When In3Ga3S8 (#44) is calculated with HISS, the near-Fermi-level density of states (DOS, window half-width ≈ 0.4 eV) is 0.239 states/eV per atom.
We ran optPBE-vdW on Ti at the Al position (Ti_{Al}) (site 1 of 2) in D022 tantalum trialuminide (2.08% Ti doping) and found that its near-Fermi-level density of states (DOS, window half-width ≈ 0.4 eV) is 0.234 states/eV per atom.
We ran HSE06 hybrid DFT on neutral antisite Hg on the Te sublattice (Hg_{Te}) in KNaHgTe2 (#119) (25-atom host supercell) and found that its calculated largest gap near EF is 1.100 eV and its calculated HOMO-LUMO gap is 1.100 eV.
We ran r2SCAN meta-GGA on a neutral Nb vacancy (next to 8 Ge and 2 Si) in Ti2Nb2Ge7Si (C2) (24-atom cell, from the pure elements) and found that its formation energy is 2.83 eV.
We ran HSE03 on the (110) surface of Ta4MoCr (P4/mmm) (11.2 Å film) (remark: doubtful: it includes the strain energy of another functional's geometry) and found that its surface energy per unit area is 2.73 J m⁻².
When V2TiO5 (#63) is calculated with PET-OMat-S (machine-learned potential) (remark: without LO-TO splitting), the highest Γ-point phonon frequency is 719 1/cm.
We ran r²SCAN+SOC on Ba4Bi2S (#139) and found that its atomic volume is 45.0 Å³/atom.
When a (11-20) slab of CoAl5 (#164) (film 8.4 angstroms in thickness) is calculated with DFT-LDA, the net magnetization is 0.07 Bohr magnetons per atom.
We ran r2SCAN meta-GGA on neutral antisite Sn on the Sc sublattice (Sn_{Sc}) in Sc3CoAl3Sn2 (#157) (27-atom host supercell) and found that its greatest distance moved by any host atom is 0.063 Å.
When the (001) surface of PtNi2B (Cmcm) (10.5 Å film) is calculated with DFT (PBEsol), the near-Fermi-level density of states (DOS, window half-width ≈ 0.2 eV) is 0.637 states/eV per atom.
When Pb at the Fe position (Pb_{Fe}) in L12 FePd3 (site fraction 1/8) is calculated with HISS (remark: doubtful), the total spin magnetic moment of the cell is 32.45 Bohr magnetons.
When a neutral Ta-on-Cu antisite in TaIr2Cu (I4/mmm) (32-atom cell, from the pure elements) is calculated with r²SCAN+rVV10, the formation energy is -0.87 eV.
We ran r2SCAN meta-GGA on a neutral Pt vacancy (site 1 of 3) in Pt5Ag3 (Cm) (32-atom cell) and found that its near-Fermi-level density of states (DOS, window half-width ≈ 0.4 eV) is 0.720 states/eV per atom.
We ran r2SCAN meta-GGA on a (11-20) slab of TaCoNiSi3 (#160) (film 9.6 angstroms in thickness) and found that its surface energy per unit area is 2.11 J m⁻².
When Sc at the Nb position (Sc_{Nb}) in TaNb2C2 (#166) (site fraction 1/14) is calculated with DFT (PBEsol), the near-Fermi-level density of states (DOS, window half-width ≈ 0.4 eV) is 0.365 states/eV per atom.
We ran MACE-MPA-0 (machine-learned potential) on a neutral N interstitial in Rh (Fm-3m) (27-atom cell, from the pure elements) and found that its formation energy is 1.51 eV.
We ran HSE06 hybrid DFT on As at the S position (As_{S}) (site 1 of 5) in Cd2Zn5S5Te2 (#160) (site fraction 1/15) and found that its calculated HOMO-LUMO gap is 0.000 eV.
We ran r²SCAN+D3(BJ)-ATM on Zr2NbSi2 (P4/mbm) and found that its near-Fermi-level density of states (DOS, window half-width ≈ 0.2 eV) is 0.398 states/eV per atom.
When BaScAuTe3 (Cmcm) is calculated with r2SCAN meta-GGA, the calculated largest gap near EF is 0.545 eV and the calculated HOMO-LUMO gap is 0.545 eV.
When a (1 0 0) slab of iridium monoboride (#63) (film 10.1 angstroms in thickness) is calculated with HSE06 hybrid DFT, the calculated VBM–CBM gap is 0.00 eV.
We ran r2SCAN meta-GGA on a (0 0 1) slab of SrCaAg3 (#63) (film 9.3 angstroms in thickness) and found that its WF is 3.17 eV.
We ran r2SCAN meta-GGA on a (10-10) slab of Sn2NiF6 (#147) (film 15.2 angstroms in thickness) and found that its E_vac − E_VBM is 6.37 eV.
When In2PSb (C2) is calculated with r2SCAN meta-GGA, the atomic volume is 30.1 Å³/atom.
When monoclinic tungstia (#14) is calculated with RS-DDH, the calculated largest gap near EF is 3.306 eV and the calculated HOMO-LUMO gap is 3.306 eV. In the lab, it shows a band gap of 2.8 eV (monoclinic).
When Ba substituting for La in La2NiO4 (Cmce) (12.5% Ba) is calculated with HSE06 hybrid DFT (remark: doubtful: the run may have ended in a false, metastable or unconverged electronic or spin state), the calculated largest gap near EF is 0.766 eV and the calculated HOMO-LUMO gap is 0.000 eV. In experiments on undoped La2NiO4 (Cmce), the band gap is 4.0 eV (charge-transfer gap from optical and X-ray absorption spectra).
When a neutral Sb vacancy (next to 1 Se and 5 Te) in Sb2SeTe2 (P21/m) (40-atom cell) is calculated with r²SCAN+D3(BJ), the average outward movement of the atoms coordinating the defect site is -0.058 Å and the greatest distance moved by any host atom is 0.218 Å.
We ran AM05 on a (1 0 0) slab of LaPd5Ag2 (#139) (film 6.2 angstroms in thickness) and found that its calculated VBM–CBM gap is 0.00 eV.
When indium orthoniobate (#13) is calculated with MS2, the calculated VBM–CBM gap is 3.56 eV.
We ran DFT (PBEsol) on a (1 1 0) slab of CdZnS2 (#31) (film 13.7 angstroms in thickness) and found that its E_vac − E_VBM is 5.93 eV.
When the (0001) surface of Mg4Zn3 (P63/m) (11.5 Å film) is calculated with r²SCAN+D3(BJ)-ATM, the WF is 3.91 eV.
We ran AM05 on KAlSTe (#24) (remark: doubtful: it includes the strain energy of another functional's geometry) and found that its E_f is -0.91 eV per atom.
We ran r2SCAN meta-GGA on Cd2ZnO3 (#44) and found that its E_f is -1.30 eV per atom.